| compound | symmetry | system | experiment | method | remark | result |
|---|---|---|---|---|---|---|
| triclinic InSnSe3 | P-1, no. 2 | - | - | DFT (PBEsol) | - | lattice constant a 6.037 Å; b-axis lattice constant 6.934 Å; c lattice constant 7.602 Å; theoretical density 5.695 g cm⁻³; average distance from each atom to its closest neighbor 2.690 Å; shortest interatomic distance 2.681 Å |
| Mg2Zn2Al | - | slab model of the (100) surface, about 13 Å thick (on the ordered crystal's own axes), with Pb for the outermost Mg | - | PBEsol+D3(BJ) | doubtful | density of states within about 0.2 eV of the Fermi energy 0.407 states/eV per atom |
| orthorhombic TaVGe | Pnma, no. 62 | (010) face, 6.8 Å film | - | MGGAC | - | work function Φ 4.36 eV |
| Pb2O3 | - | (001) film, about 9 Å thick | - | DFT (PBEsol) | - | ionisation energy 5.15 eV |
| ZrNbTe4 | C2/m | sheet, 1 layer | - | DFT (LDA) | - | density of states within about 0.2 eV of the Fermi energy 0.607 states/eV per atom |
| rhombohedral Cd5ZnS6 | R3, no. 146 | I_S (site 4 of 4), 1 in 12 | - | hybrid DFT (HSE06) | - | theoretical maximum bandgap in the neighbourhood of the Fermi energy 1.983 eV; theoretical electronic gap between occupied and empty levels 0.000 eV |
| Hf5Ge3N | P63/mcm | neutral C interstitial, 36-atom cell, from the pure elements | - | DFT (PBEsol) | - | E_form 1.95 eV |
| tetragonal Ge3C2 | I-4m2, no. 119 | neutral V_Ge (site 4 of 4), 50-atom cell | - | GFN1-xTB (tight binding) | - | density of states within about 0.4 eV of the Fermi energy 0.000 states/eV per atom |
| monoclinic CuPS3 | C2/m, no. 12 | - | CuPS3 (P42/mnm): band gap = 2.2 eV (298 K, UV-vis diffuse reflectance) | hybrid DFT (HSE06) | - | theoretical bandgap 1.89 eV |
| Cu7Zn2 | - | slab model of the (10-10) surface, about 12 Å thick, with Ag for the outermost Cu | - | hybrid DFT (HSE06) | - | density of states within about 0.2 eV of the Fermi energy 0.227 states/eV per atom |
| tetragonal MnAu12Ag3 | P4/mmm, no. 123 | - | - | DFT (PBEsol) | doubtful | density of states within about 0.4 eV of the Fermi energy 0.357 states/eV per atom |
| tetragonal Sc5RuAu4 | P4/mmm, no. 123 | - | - | SevenNet-l3i5 (machine-learned potential) | - | average volume per atom 19.3 A^3/atom |
| orthorhombic BaAu2SiSe4 | I222, no. 23 | - | - | PBEsol+D3(BJ) | - | hole effective mass (harmonic mean over directions) 0.479 m_e |
| orthorhombic Mg2CdS2Se | Cmc2_1, no. 36 | - | - | DFT (LDA) | - | theoretical minimum direct energy gap 1.999 eV |
| orthorhombic MgZnO2 | Pmm2, no. 25 | neutral V_O (site 2 of 6), 32-atom cell | - | DFT (r2SCAN) | - | average outward movement of the atoms coordinating the defect site -0.148 Å; largest host-atom relaxation distance 0.247 Å |
| orthorhombic InGaAl2P4 | Pmm2, no. 25 | neutral In_Al, 64-atom cell | - | hybrid DFT (HSE06) | - | theoretical maximum bandgap in the neighbourhood of the Fermi energy 2.199 eV; theoretical electronic gap between occupied and empty levels 2.199 eV |
| MnCoPd2Ni6 | C2 | - | - | MACE-MPA-0 (machine-learned potential) | - | formation energy 0.00 eV per atom |
| tetragonal HfTi5C3N3 | P4mm, no. 99 | neutral V_N (site 2 of 3), 48-atom cell | - | TM | - | density of states within about 0.4 eV of the Fermi energy 0.312 states/eV per atom |
| tetragonal Pd6AgBi | P4/mmm, no. 123 | - | - | DFT (r2SCAN) | - | c33 172.5 GPa; c44 52.75 GPa; Poisson's ratio (Voigt–Reuss–Hill average) 0.404; vL (polycrystal) 3.977 km s⁻¹; polycrystalline transverse sound velocity 1.594 km s⁻¹; Debye temperature from elastic constants 212.0 K |
| monoclinic Hf3ZrTiSe10 | Cm, no. 8 | - | - | r2SCAN+D3(BJ) | - | formation energy -1.50 eV per atom |
| rhombohedral Ba3SrAs | R-3m, no. 166 | La_Ba, 1 in 21 | - | DFT (r2SCAN) | - | ΔE_sub 0.21 eV |
| monoclinic Ru6ZnSi5 | C2/m, no. 12 | neutral V_Si (site 2 of 3), 24-atom cell, from the pure elements | - | DFT (PBEsol) | - | E_form 3.14 eV |
| Ti4Rh5Cu | P4/mmm | Co substituting for Cu, 1 in 4 | - | DFT (PBEsol) | - | density of states within about 0.4 eV of the Fermi energy 0.927 states/eV per atom; spin polarisation in the vicinity of the Fermi level -8.50 %; net magnetic moment of the simulation cell (spin only) 1.921 μB; maximum spin magnetic moment on a single atom 1.733 μB |
| tetragonal Mn3Co | P4/mmm, no. 123 | - | - | DFT (PBEsol) | doubtful | lowest zone-centre optic mode frequency (negative when imaginary) 204.8 cm-1 |
| rhombohedral Mn2FeTaO6 | R3, no. 146 | - | - | DFT (r2SCAN) | - | lattice constant a 5.223 Å; c lattice constant 14.01 Å |
| orthorhombic TiTaB3 | Cmcm, no. 63 | (001) face, 10.7 Å film | - | MACE-MPA-0 (machine-learned potential) | - | surface formation energy 3.55 J m⁻² |
| monoclinic Ag3Cu2InSn2 | Pm, no. 6 | Au_Ag (next to 2 Ag, 4 Cu, 2 In and 3 Sn), 1 in 12 | - | hybrid DFT (HSE06) | - | ΔE_sub -0.27 eV |
| orthorhombic RuCoNi | Pmm2, no. 25 | - | - | DFT (PBEsol) | - | density of states within about 0.4 eV of the Fermi energy 1.326 states/eV per atom; spin polarisation in the vicinity of the Fermi level -23.84 %; maximum spin magnetic moment on a single atom 1.589 μB |
| monoclinic LiAuS2 | C2/m, no. 12 | (010) face, 12.4 Å film | - | DFT (LDA) | - | CBM depth below vacuum 4.64 eV |
| monoclinic Cs2NaVO4 | P2_1/m, no. 11 | - | - | hybrid DFT (HSE06) | - | theoretical maximum bandgap in the neighbourhood of the Fermi energy 5.578 eV; theoretical electronic gap between occupied and empty levels 5.578 eV |
| SrLaCuSe3 | P21/m | (010) surface, 4.1 Å film | - | HISS+SOC | - | theoretical bandgap 3.16 eV |
| orthorhombic Co4ZrNbGe4 | Cmmm, no. 65 | - | - | hybrid DFT (HSE06) | - | K0 192 GPa |